{"compound": "gamma-silicon nitride", "method": "HSE06@PBE", "calculated band gap [eV]": 4.63, "expt.": "band gap = 5.05 eV (γ, spinel)"}
{"compound": "tetragonal sodium aluminum hydride (NaAlH4)", "space_group": "I-4m2, tetragonal", "method": "MACE-MPA-0 (machine-learned potential)", "remark": "without LO-TO splitting", "highest zone-center phonon frequency [cm⁻¹]": 1806, "expt.": "NaAlH4 (I41/a): highest zone-centre phonon = 1762 cm⁻¹ (Raman)"}
{"compound": "CaNi2SiO6", "space_group": "Cc", "method": "PBE+U", "net magnetic moment [μB per atom]": 0.00}
{"compound": "InGaGe", "space_group": "P63/mmc", "method": "PET-OMat-S (machine-learned potential)", "remark": "doubtful: it relaxed to a cell whose proportions differ from the given one's by over 8%; without LO-TO splitting", "highest zone-center phonon frequency [cm⁻¹]": 244}
{"compound": "monoclinic CrLi3Ge2", "space_group": "C2/c, monoclinic", "method": "GGA-PBE", "formation energy [eV per atom]": -0.08}
{"compound": "tetragonal CdAu2Gd2", "space_group": "P4/mbm, tetragonal", "method": "PBE+U", "volume [Å³ per atom]": 24.6}
{"compound": "h-boron nitride", "system": "+0.8% strain applied along the [11-20] axis", "method": "rev-vdW-DF2", "remark": "doubtful", "hole mass (harmonic mean over directions) [m_e]": 0.955}
{"compound": "rhombohedral RuWC", "space_group": "R3m, rhombohedral", "method": "DFT-LDA", "remark": "doubtful: it includes the strain energy of another functional's geometry", "formation energy [eV per atom]": 0.16}